Computed values

Formula & Symmetry & System & Functional & Remark & Result & observed \\
\hline
gaseous YOCl & - & name: chlorooxoyttrium & ωB97M-V//ωB97X-D3(BJ) & - & O 2p AO contribution to the ionized MO (vertical ionization) 77 %; Cl 3p AO contribution to the ionized MO (vertical ionization) 8 %; Y 4d AO contribution to the ionized MO (vertical ionization) 4 %; portion of the vertically ionised orbital falling outside the shells occupied in the free atoms 6 %; r.m.s. radius of the orbital that loses an electron on vertical ionisation 1.5 Å & - \\
gas-phase ligand exchange between WF$_{6}$ and Al(CH$_{3}$)$_{2}$Cl to form WClF$_{5}$ and Al(CH$_{3}$)$_{2}$F & - & - & PW6B95-D3(BJ)//ωB97X-D3(BJ) (ωB97X-V for some structures) & not checked against measurements & enthalpy change at 298 K from the separated reactants to the singlet activated complex of step 2 of 2 20.0 kJ mol⁻¹ & - \\
cassiterite (SnO$_{2}$) & - & O-site As & r2SCAN with HSE06 band edges & a lower state may be missing; the host's gap may be too narrow; this method missed its lab check & (+/0) donor level above the valence band 2.63 eV; (+/0) donor level below the conduction band 0.22 eV & - \\
cubic Rh & Fm$\bar{3}$m, #225 & La at a substitutional site & r2SCAN + defect scattering theory & - & dilute-limit defect resistivity per at.% 3.59 μΩ cm per at.% & - \\
decomposition of Al(CH$_{3}$)* to Al* + CH$_{3}$* over W(110) & - & - & harmonic transition-state theory on optB88-vdW//rev-vdW-DF2 & the same calculation in rev-vdW-DF2 missed its lab check on barriers; no saddle, as the path falls straight to the products & log10(k$_{f}$/s⁻¹) at 200 °C 3.8; log10(k$_{f}$/s⁻¹) at 300 °C 5.0; log10(k$_{f}$/s⁻¹) at 400 °C 5.9; log10 of the backward rate constant in site⁻¹ s⁻¹ at 300 °C and unit coverages 7.0 & - \\
gas-phase dissociative ionization e⁻ + BMe(OiPr) → BMe⁺ + OiPr + 2 e⁻ & - & - & ωB97M-V//ωB97X-D3(BJ) & not checked against measurements & 0 K thermochemical limit for the reaction 13.42 eV & - \\
gas-phase dissociation AlMe2(CH2Ph) → AlMe(CH2Ph) + CH3 & - & - & PBE0-D3(BJ)//ωB97X-D3(BJ) & not checked against measurements & BDE(0 K) 3.38 eV & - \\
non-crystalline Al$_{2}$O$_{3}$ with 7.2 F atoms per square nanometre & - & reaction AlH* + 2 F* → Al vacancy + AlHF2(g) at a top Al atom (originally bonded to 2 O and 2 F), 1.11 nm^2 surface supercell & HSE06-D3(BJ)//r2SCAN+rVV10 & not checked against measurements; one patch of a glass that a learned potential made; the surface is metastable, as it has a lower form & E$_{des}$ of the etch product 3.03 eV & - \\
oxygen interstitial (O_i) in amorphous In-Ga oxide with In:Ga = 3:1 & - & site where the 0 charge state forms a peroxide anion, each O coordinated to two In, at 2.09 and 2.23 Å for one O and 2.20 and 2.22 Å for the other & HSE06 (relaxed in HSE06) & a learned potential made the glass; not checked against measurements, and a related check on crystals missed; the RPA puts such levels lower in energy; one site in one model & (0/2-) transition level below the conduction band 0.53 eV & - \\
AlN(0001) with 3/4 ML NH$_{2}$ and 1/4 ML NH$_{3}$ on the top-layer Al atoms & - & reaction N-H* + Ru(dmbd)(CO)3 → N-Ru(CO)3(dmbd·H)* (Ru(dmbd)(CO)3 = tricarbonyl(2,3-dimethylbutadiene)ruthenium), 10 Pa gas pressure, 1.00 nm² cell & transition-state theory on optB88-vdW//r2SCAN+rVV10 & r2SCAN+rVV10 missed its lab check on sticking probabilities; the polar slab has an unscreened field; with estimated vibrations & log10 of the first-order rate constant for reaction of the adsorbed species, in s⁻¹, at 250 °C -9.8 & - \\
clean Ru(0001) & - & reaction [C5H7O2]* + HfCp2Cl2 → Cl* + [C5H7O2]Hf(C5H5)2Cl* (HfCp2Cl2 = dichlorobis(cyclopentadienyl)hafnium) at a full inhibitor layer of acetylacetone (enol) (bound by Hacac → C5H7O2* + ½ H2; 2.5 per nm²), less one molecule per cell,, simulation cell cross-section 1.57 nm² & r2SCAN+rVV10 & not checked against measurements & TS energy relative to separated reactants -0.54 eV; reaction barrier from the adsorbed state 0.62 eV; E(adsorbed products) − E(separated reactants) -1.34 eV & - \\
BaCuP & P63/mmc & - & r2SCAN & - & cell length a 4.187 Å; unit-cell parameter c 9.215 Å & a = 4.239 Å (X-ray diffraction) \\
reaction Al(CH3)2(Cp)* → Al(CH3)2* + (Cp)* on Al/Co-terminated CoAl(110) & - & - & r2SCAN+rVV10//rev-vdW-DF2 & this method puts whole depositions too far uphill; the slab's lower magnetic state isn't used & reaction energy at infinite separation of the adsorbed species -0.37 eV & - \\
amorphous In-Ga mixed oxide with a molar In-to-Ga ratio of 1:5 & - & O atom (neighbours Ga at 1.94 Å (which has 3 O), Ga at 1.97 Å (5 O), In at 2.22 Å (6 O), In at 2.34 Å (5 O); 2.84 Å from the defect) at an O vacancy (charge +1; the missing O was bonded to 1 In and 2 Ga; nearest metals Ga at 1.5 Å, Ga at 2.5 Å, In at 2.6 Å, In at 3.4 Å and Ga at 3.6 Å) & HSE06 on r2SCAN geometries & a learned potential made the glass; this form is never the stable one in HSE06 & site-projected s spin magnetisation (PAW sphere) 0.009 electrons; n$_{p}$↑ − n$_{p}$↓ within the atomic PAW sphere 0.042 electrons & - \\
ion-pair production in the gas phase (e + CF$_{3}$CH=CF$_{2}$ → CF$_{2}$CHCF$_{2}$⁺ + F⁻ + e) & - & parent molecule: 1,1,3,3,3-pentafluoropropene & B2GP-PLYP-D3(BJ)//ωB97X-D3(BJ) & not checked against measurements & 0 K thermochemical limit for the reaction 8.98 eV & - \\
Cl:Si$_{0.5}$Ge$_{0.5}$(100)-2×1 with one terminal Cl on each of the two atoms of every dimer & - & recoil ejection of Cl from the surface, kick 50° from the outward normal at a random open azimuth to the Cl atom, which has 1 Cl-Ge bond to the surface and is outermost, 1.22 nm² cell at 0 K, one trajectory after a recoil of 5.251 eV & r2SCAN molecular dynamics & - & height gained by the chlorine atom after 16.89 fs 0.54 Å; height gained by the chlorine atom after 39.75 fs 1.03 Å; height gained by the chlorine atom after 69.73 fs 1.51 Å; height gained by the chlorine atom after 102.16 fs 2.01 Å & - \\
amorphous 3:1:1 indium-gallium-zinc oxide & - & O atom (bonded to 2 In and 1 Zn; 3.85 Å from the defect) at an O vacancy (charge +2; the missing O was bonded to 2 In and 2 Zn; nearest metals In at 2.0 Å, Zn at 2.3 Å, Zn at 2.3 Å, In at 3.0 Å and Zn at 3.4 Å) & LAK on r2SCAN geometries & such values missed their lab check; a learned potential made the glass; includes a lasting rearrangement of the glass & electric quadrupole coupling constant C_Q of the O-17 nucleus 2.58 MHz & - \\
PdSi & Pnma & 0.2 at.% excess Pd & r2SCAN + dilute-defect thermodynamics & this method missed its lab check on diffusion in compounds & effective activation energy for diffusion via Pd vacancies along the b axis at 300 °C (formation + migration) 3.19 eV; effective activation energy for diffusion via Si vacancies along the b axis at 300 °C (formation + migration) 0.92 eV; total effective activation energy Q$_{b}$ for diffusion parallel to the b axis by the Pd antisite/vacancy defect pair at 300 °C, sum of formation and migration terms 0.88 eV; effective activation energy for diffusion via Pd interstitials along the b axis at 300 °C (formation + migration) 2.64 eV; effective activation energy for diffusion via Si interstitials along the b axis at 300 °C (formation + migration) 4.12 eV & - \\
polar orthorhombic Hf$_{0.5}$Zr$_{0.5}$O$_{2}$ whose cation sites are 6.25% Al and 6.25% Y, with 3.12% of the O sites vacant to compensate & - & cell relaxed to zero stress, single Hf$_{14}$Zr$_{14}$Al$_{2}$Y$_{2}$O$_{62}$ SQS, all units switched together through Pbcm, oxygen penetrating the cation planes & LDA & the same calculation in r2SCAN+rVV10 missed its lab check; real films switch at far lower fields & E$_{c}$,int from the path's maximum slope, forward direction 15.6 MV/cm; backward-switching intrinsic E$_{c}$, from the steepest gradient of the energy–polarization path 17.5 MV/cm & - \\
isolated neutral Co–Cu atom pair & - & μ < 0 if Cu is δ−, lowest-energy electronic solution found & scalar-relativistic r2SCAN & - & dipole moment function μ(R) at R = 0.6 Å -0.56 D; dipole moment function μ(R) at R = 0.7 Å -0.76 D; dipole moment function μ(R) at R = 0.8 Å -1.47 D; dipole moment function μ(R) at R = 0.9 Å -0.27 D; dipole moment function μ(R) at R = 1 Å -1.99 D; dipole moment function μ(R) at R = 1.1 Å -1.97 D & - \\
(Mg, La) co-substituted perovskite SrHfO$_{3}$ (1 Mg on Hf sites and 2 La on Sr sites per 8 formula units) & - & most stable of the configurations tested, unstressed, P1 space group & PBEsol & not checked against measurements & lowest optical phonon frequency ω(Γ) for the 40-atom cell with no LO-TO correction 62 1/cm; highest optical phonon frequency at q = 0 (40-atom cell, no non-analytical correction) 793 1/cm & - \\
adsorbate-free amorphous HfO$_{2}$ & - & etch step CH2F2(g) → CH2F (on 1 Hf and 1 O) + F (on 1 Hf) (CH2F2 breaking its C-F bond), 1.19 nm^2 surface supercell & RPBE//r2SCAN+rVV10 & not checked against measurements; one patch of a glass that a learned potential made & adsorption energy of the reactant in the initial state, negative when bound -0.25 eV; ΔE$_{rxn}$ (separated reactants → product) -2.00 eV & - \\
bare cubic TaN(100), distorted & - & bis(2,4-dimethylpentadienyl)ruthenium adsorbed, simulation cell cross-section 1.54 nm² & transition-state theory on r2SCAN+rVV10 & not checked against measurements; includes a rearrangement of the surface; its electronic state is in doubt; the adsorbed molecule has a nearly broken bond; the ideal slab's distortion is peculiar to this cell & Arrhenius E$_{des}$ for intact molecular desorption at 250 °C 4.73 eV; log₁₀ of the Arrhenius prefactor for desorption of the intact molecule, in s⁻¹, at 250 °C 20.1; log10(k$_{des}$/s⁻¹) for molecular desorption at 150 °C -36.2; log10(k$_{des}$/s⁻¹) for molecular desorption at 250 °C -25.4; log10(k$_{des}$/s⁻¹) for molecular desorption at 350 °C -18.1; log10(k$_{des}$/s⁻¹) for molecular desorption at 450 °C -12.9 & - \\
gas-phase ion-pair formation e⁻ + 1-C4H8 → allyl⁺ + CH3⁻ + e⁻ & - & parent molecule: 1-butene, allyl: allyl radical & ωB97M-V//ωB97X-D3(BJ) & not checked against measurements & 0 K thermochemical limit for the reaction 11.14 eV & - \\
amorphous 1:2:1 indium-gallium-zinc oxide & - & Ga atom (bonded to 4 O; 3.11 Å from the defect) at interstitial H (charge -1; as H on metal; nearest metals Zn at 1.7 Å, In at 2.0 Å, In at 2.6 Å, Zn at 3.0 Å and Ga at 3.1 Å) & LAK on r2SCAN geometries & such values missed their lab check; a learned potential made the glass; usually not the lowest form at this charge & C_Q (e²qQ/h) of ⁷¹Ga 11.8 MHz & - \\
isolated Cu adatom at the A-type step (square microfacet) of Ni(111) & - & - & r2SCAN+rVV10 & this method missed its lab check on barriers & hopping activation energy on the upper side of the step, on the terrace 0.085 eV; step-edge diffusion barrier (hopping along the step's foot) 0.370 eV; descent saddle-point energy for the hop mechanism, relative to the upper-edge adsorption site 0.541 eV; Ehrlich-Schwoebel (ES) barrier, hopping mechanism, as descent saddle minus terrace saddle 0.501 eV; step-descent barrier by exchange, from the upper step edge 0.619 eV; Ehrlich–Schwöbel barrier via atomic exchange (saddle-point energy at the step minus that on the terrace) 0.579 eV & - \\
Ag & Fm-3m & Pd on Ag's site next to a vacancy of Ag, in the lowest form on its migration path & RPBE & a rival form or path lies close; the same calculation in PBEsol missed its lab check & defect relaxation volume -8.2 Å³ & - \\
isolated neutral Zn–Y atom pair & - & lowest potential curve found, separated-atom asymptote set to zero & scalar-relativistic r2SCAN & not checked against measurements & interatomic potential energy U(r) at r = 1.2 Å 55.07 eV; interatomic potential energy U(r) at r = 1.3 Å 36.80 eV; interatomic potential energy U(r) at r = 1.4 Å 24.88 eV; interatomic potential energy U(r) at r = 1.5 Å 17.03 eV; interatomic potential energy U(r) at r = 1.6 Å 11.74 eV; interatomic potential energy U(r) at r = 1.8 Å 5.579 eV & - \\
amorphous 1:3:2 indium-gallium-zinc oxide & - & Ga atom (bonded to 4 O at 1.80 to 1.86 Å) (the lower in coupling of 2 such), defect-free, melt-quenched sample 4 & HSE06 on r2SCAN geometries & such values missed their lab check; a learned potential made the glass & C_Q (e²qQ/h) of ⁷¹Ga -13.5 MHz & - \\
the aqueous cleavage of the Si-O bond of Si(CH2NH2)(OH)2-OSiH3 (a cluster model of a low-k film or a silane's monolayer) by water (helped by H3PO4) & - & 3 further explicit waters, etchant at 1 mol/L, associative path & ωB97M-V/C-PCM//B3LYP-D4 & this method missed its lab check & complexation free energy at 25 °C (reactant complex minus separated reactants) -63.3 kJ mol⁻¹; ΔG of TS1 for Si-O bond formation at 25 °C with respect to the separate reactants -25.9 kJ mol⁻¹; relative Gibbs energy of intermediate 1 (adduct, 25 °C, separated reactants = 0) -26.1 kJ mol⁻¹; ΔG of TS2 vs. separated reactants (H transfer, 25 °C) -11.4 kJ mol⁻¹; second-intermediate free energy referenced to the free reactants (adduct, 25 °C) -21.6 kJ mol⁻¹; G(TS3, Si-O breaking + H transfer) − G(separated reactants) at 25 °C -15.4 kJ mol⁻¹ & - \\
aqueous [PbCl(OH)(H2O)2] & - & seesaw, singlet & B3LYP-D4/C-PCM with no outer waters & - & largest harmonic wavenumber 3831 1/cm & - \\
Ta_W substitutional defect in amorphous WN & - & unweighted average over sites & RPBE on r2SCAN geometries & not checked against measurements; a learned potential made the glass & substitutional defect formation energy (bulk Ta and bulk W reservoirs) -1.41 eV & - \\